crystal & space group & case & measured & method & remark & energy of formation [eV per atom] \\
\hline
NbV$_2$CrN$_4$ & No. 65 & - & - & DFT-HSE06 & doubtful: it includes the strain energy of another functional's geometry & -1.14 \\
CdCoF$_5$ & No. 71 & - & - & DFT-HSE06 & - & -2.28 \\
ZrHfO4 & R-3m & - & - & DFT-PBEsol & - & -3.55 \\
HfZr3Mo2Si4 & Immm & - & - & PET-OMat-S (machine-learned potential) & - & -0.79 \\
Li$_3$BiSe$_4$ & No. 121 & - & - & r2SCAN+D3(BJ) & - & -0.80 \\
Au$_3$In$_2$ & No. 70 & - & - & SevenNet-l3i5 (machine-learned potential) & - & -0.13 \\
ordered Sn$_{0.5}$Ge$_{2.5}$N$_4$ & No. 216 & - & - & PET-OMAD-S (machine-learned potential) & - & -0.09 \\
CeNi & No. 63 & - & formation enthalpy -60.6 kJ/mol (powder, high-temperature direct synthesis calorimetry) & DFT-PBEsol & - & -0.24 \\
Hf$_2$VTiO$_8$ & No. 21 & - & - & DFT (LDA) & doubtful: it includes the strain energy of another functional's geometry & -3.56 \\
Mg$_4$ZnSeTe$_4$ & No. 119 & - & - & PET-OMAD-S (machine-learned potential) & - & -0.81 \\
Na$_2$MnI$_6$ & No. 225 & - & - & SevenNet-l3i5 (machine-learned potential) & - & -0.73 \\
Ta5MoSi2 & P-4m2 & - & - & mBEEF & - & -0.28 \\
In$_2$Te$_3$ & No. 43 & - & In2Te3 (F-43m): formation enthalpy -191.6 kJ/mol, or -0.3972 eV/atom (298.15 K) & DFT-PBEsol & - & -0.17 \\
AuGe$_4$P$_2$ & No. 12 & - & - & DFT-r2SCAN & - & 0.10 \\
Gd$_2$Ni$_8$AlGe & No. 71 & - & - & PET-OMat-S (machine-learned potential) & - & -0.48 \\
r-BS & - & - & - & r2SCAN+rVV10 & - & -0.54 \\
Cu$_3$Se$_2$ & No. 63 & - & Cu3Se2 (P-421m): formation enthalpy -98.9 kJ/mol (powder, 298.15 K, calorimetry) & DFT-PBEsol & - & -0.06 \\
CeCdPO & No. 166 & - & - & MACE-MPA-0 (machine-learned potential) & - & -1.80 \\
Ga2AlPAs2 & P3m1 & - & - & PBEsol+D3 & doubtful: it includes the strain energy of another functional's geometry & -0.38 \\
LaPdSi$_2$ & No. 63 & - & - & DFT-HSE06 & - & -0.97 \\
In$_7$AsSb$_6$ & No. 119 & - & - & DFT-PBEsol & - & -0.08 \\
Ge$_2$Si$_7$C$_3$ & No. 8 & - & - & DFT-r2SCAN & - & 0.25 \\
BaRh3Sn2 & P6/mmm & - & - & r2SCAN+SOC & - & -0.58 \\
Sc$_5$RuAu$_4$ & No. 123 & - & - & DFT-HSE06 & doubtful: it includes the strain energy of another functional's geometry & -0.86 \\
Ba$_2$HgMoO$_6$ & No. 225 & - & - & DFT (LDA) & - & -2.46 \\
Fe$_8$Ag & No. 139 & moments aligned ferromagnetically & - & DFT-PBEsol & - & 0.18 \\
TaTiMoPd & No. 99 & - & - & DFT-PBEsol & - & -0.33 \\
Sn$_3$WTe$_2$S$_2$Se$_4$ & No. 6 & - & - & rev-vdW-DF2 & - & -0.23 \\
HfSb & No. 63 & - & - & DFT-r2SCAN & - & -0.62 \\
LaGaPBi & No. 20 & - & - & WC & doubtful: it includes the strain energy of another functional's geometry & -0.67 \\
1T-Lu2CCl2 & P-3m1 & - & - & rVV10 & - & -1.69 \\
Na2InH5 & P4/mmm & - & - & DFT-HSE06 & - & 0.09 \\